DFT results

r2SCAN gives tetragonal K2VOF5 (I4mm, tetragonal) a theoretical electronic band gap of 3.27 eV.

optB86b-vdW predicts that Bi4SnTe4 (P-3m1) has a total magnetic moment per atom of 0.00 μB per atom.

HSE06 gives cubic LiTlTe (F-43m, cubic) a theoretical electronic band gap of 1.20 eV.

r²SCAN+rVV10 gives Ge3As2S3 (Pmn21) a density of 4.43 g/cc, an energy above the lowest-energy combination of other phases of 57 meV atom⁻¹ and a cohesive energy of the solid of 3.65 eV atom⁻¹.

r²SCAN+rVV10 gives monoclinic Y2C2I (C2/m, monoclinic) a V/N of 20.6 Å³ per atom.

r²SCAN+rVV10 predicts that cubic AgIn2SbBr6 (Fm-3m, cubic) has an E_form of -0.58 eV atom⁻¹.

r2SCAN gives tetragonal K2BaSnTe4 (I-42m, tetragonal) a V/N of 38.2 Å³ per atom.

r2SCAN gives CsCl-type LiMg a V/N of 20.2 Å³ per atom.

r²SCAN+rVV10 gives tetragonal Na2MgP (P4/nmm, tetragonal) a transparency bandwidth above the lowest plasmon energy of 0.20 eV, a hyperbolic bandwidth of 0.90 eV, a chroma in the L*a*b* color space of 6, a L* of 61, an a* value of -6 and a CIE 1976 colour parameter b* of 2.

HSE06 predicts that trigonal Li2ThN2 (P-3m1, trigonal) has a total magnetic moment per atom of 0.00 μB per atom.

r²SCAN+rVV10 predicts that hexagonal RbSrAu2Sb2 (P-6m2, hexagonal) has a density of 7.25 g/cc, an energy above the lowest-energy combination of other phases of 10 meV atom⁻¹, a cohesive energy of the solid of 3.39 eV atom⁻¹ and an electronic DOS g(EF) of 0.34 per eV per atom.

r2SCAN predicts that PbPoO3 (R3c) has a density of 9.38 g/cc and a cohesive energy of the solid of 3.82 eV atom⁻¹.

r2SCAN gives orthorhombic NaW2O6F (Imma, orthorhombic) a V/N of 13.5 Å³ per atom.

linear response in PBEsol gives Sr2C6P (P-3m1) an electron-phonon interaction constant λ of 0.29.

r2SCAN gives cubic La3InB (Pm-3m, cubic) an E_form of -0.27 eV atom⁻¹.

BEEF-vdW predicts that Ti2B2C (R-3m) (compare: mixture) has an energy of formation ΔEf at the BEEF-vdW level of -0.956 eV atom⁻¹, a BEEF-vdW ensemble standard deviation of the formation energy of 0.108 eV atom⁻¹, an ensemble error estimate for the energy with respect to the mixture of competing phases of 14 meV atom⁻¹ and an ensemble fraction with E < E(competing-phase mixture) of 32 %.

HSE06 gives cotunnite-type lead(II) bromide (Pnma, orthorhombic) a theoretical smallest direct gap of 3.72 eV. In experiments on it, the optical gap is 3.97 eV (8 K, polarized reflectance).

DD-r²SCANH with spin-orbit coupling predicts that trigonal AgBiP2S6 (P312, trigonal) has a DD-r2SCANH minimum direct gap minus fundamental gap of 0.10 eV.

isotropic Eliashberg theory in r²SCAN predicts that cubic Tl7Se8 (Fm-3m, cubic) has a superconducting transition temperature from isotropic Eliashberg theory of 4.7 K.

r2SCAN gives hexagonal Zr3Ga (P6_3/mmc, hexagonal) an rms group velocity of electrons at the Fermi energy of 2.75 10⁵ m/s.

r²SCAN+rVV10 predicts that CsGeI3 (R3m) has a total magnetic moment per atom of 0.00 μB per atom.

r²SCAN+rVV10 predicts that α-magnesium orthogermanate has a density of 4.08 g/cc, an energy above the lowest-energy combination of other phases of 26 meV atom⁻¹ and a cohesive energy of the solid of 5.33 eV atom⁻¹. In experiments on it, the density is 4.04 g/cm³ (olivine).

PET-OMAD, anharmonic (SCPH) (on a structure that the potential relaxed and DFT didn't) predicts that tetragonal Ag2SrSiTe4 (I-42m, tetragonal) (temperature: 300) has a static ω_min in the supercell (SCPH, ML potential, T = 300 K) of -21 cm⁻¹, a static frequency of the softest cell-doubling mode at 300 K (SCPH, machine-learned potential) of -19 cm⁻¹ and an anharmonicity metric σA (MLFF-based SCPH, T = 300 K) of 0.51.

a calculation of effective masses (r²SCAN on HSE06's structure, without spin-orbit coupling) predicts that trigonal Na2Al2Sb2O7 (P-3m1, trigonal) has a mean hole effective mass mh* of 1.97 mₑ, a conduction-band density of states effective mass of 1.05 mₑ, a minimum directional electron effective mass of 0.58 mₑ, a maximum directional electron effective mass of 0.95 mₑ, an energy of the next band above the CBM at the same k-point, relative to the CBM of 1.79 eV and a density of states effective mass of holes mdh of 2.90 mₑ.

r²SCAN, from the Fermi surface gives beta1-Mg3In a directionally averaged Drude plasma energy of 5.96 eV.

PBEsol gives tetragonal Pd4Ag2P (P4/mmm, tetragonal) an electron-phonon resistivity at 300 K along the direction of highest conductivity of 9.32 μΩ-cm, a resistivity anisotropy ρ_max/ρ_min of 1.09, a phonon contribution to the electrical resistivity at 77 K (Ziman formula) of 1.67 μΩ-cm, a phonon-limited (1/ρ)(dρ/dT) at T = 300 K of 0.36 % per K, a Drude relaxation time at 300 K of 18.7 fs and a PBEsol plasma energy of 5.16 eV.

time-dependent LDA gives Ru3Be (P4/nmm) a main EELS peak energy (TDDFT) of 29.3 eV.

optB86b-vdW predicts that orthorhombic Li7Cu4Cl3 (Cmmm, orthorhombic) (spin polarization neglected) has a V/N of 15.5 Å³ per atom.

G0W0 from r²SCAN (with r²SCAN's spin-orbit coupling added) gives CaBiO2Br (Cmcm) a theoretical minimum direct band gap (G0W0+SOC) of 4.93 eV and a theoretical offset of the smallest direct gap above the band gap in G0W0 with SOC of 0.12 eV.

r2SCAN predicts that tetragonal KRh2Sb2 (I4/mmm, tetragonal) has a r2SCAN resistivity of a square wire of width 8 nm at 300 K of 44.7 μΩ-cm.

r²SCAN+rVV10 predicts that cubic NaPaKr2Cl6 (Fm-3m, cubic) has a total magnetic moment per atom of 0.00 μB per atom.

time-dependent LDA predicts that cubic Cs2LiVCl6 (Fm-3m, cubic) has a main EELS peak energy (TDDFT) of 22.6 eV.